compound, symmetry, method, theoretical E_gap [eV], observed
RbFeBr3, "I4/mcm, No. 140", HSE06, 3.12, -
RaBaHf2O6, "P63/mmc, No. 194", HSE06, 4.78, -
CaOsSb, Pnma, HSE06, 0.00, -
Na2U3F12, P3, PBEsol, 0.00, -
Fe3Co2Ga, "P-3m1, No. 164", r²SCAN, 0.00, -
LiScS2, "Cm, No. 8", r²SCAN, 1.26, -
Hg2CmF7, "Aem2, No. 39", r²SCAN, 1.20, -
MoCrAt6, "R3, No. 146", r2SCAN+rVV10, 0.80, -
LuBiTe3, "P3m1, No. 156", HSE06, 1.51, -
Na4VO4F, P21, HSE06, 5.80, -
VSe2I2, "C2/m, No. 12", HSE06, 1.89, -
MgAl2Se4, "R-3m, No. 166", HSE06, 2.03, -
Cs2BrCl, R-3m, r²SCAN, 5.06, -
NaSn, I41/acd, HSE06, 0.72, -
NaBaTeF, "P4/nmm, No. 129", HSE06, 3.56, -
Na2PtSe2, "Cmc21, No. 36", DD-r2SCANH with spin-orbit coupling, 2.06, -
CaYReH6, "F-43m, No. 216", r²SCAN, 2.39, -
ordered Sr0.5Ca0.5O, "Pmmn, No. 59", HSE06, 4.97, -
ordered Mg0.25Zn0.75S, "P3m1, No. 156", r2SCANh, 3.28, "Mg0.25Zn0.75S (alloy, P63mc): band gap = 3.95 eV (film, 300 K, optical transmission)"
SiNF, "P213, No. 198", HSE06, 5.31, -
RbBi2IF6, "C2, No. 5", HSE06, 3.86, -
Lu2Mn3Se6, C222, HSE06, 1.05, -
Rb2SrTa2O7, "I4/mmm, No. 139", PBE0, 4.37, -
KCaInAs2, "I-4m2, No. 119", HSEsol, 0.73, -
Cu4NbS4Cl, "I-4, No. 82", DD-r2SCANH with spin-orbit coupling, 2.24, -
NaTlCl2, "P63/mmc, No. 194", r2SCAN+rVV10, 3.22, -
Li2InGaSn2, "P-4m2, No. 115", HSE06, 0.00, -
ZrNiAs, "Pnma, No. 62", r²SCAN, 0.00, -
LaPt3, "Pm-3m, No. 221", PBE, 0.00, -
CsZrF5, "Imma, No. 74", r²SCAN, 7.30, -
ZrICl2, "Amm2, No. 38", HSE06, 0.90, -
trigonal cesium nonachlorodibismuthate, -, PBE, 3.19, Cs3Bi2Cl9 (Pnma): optical gap = 3.02 eV (UV-vis absorption)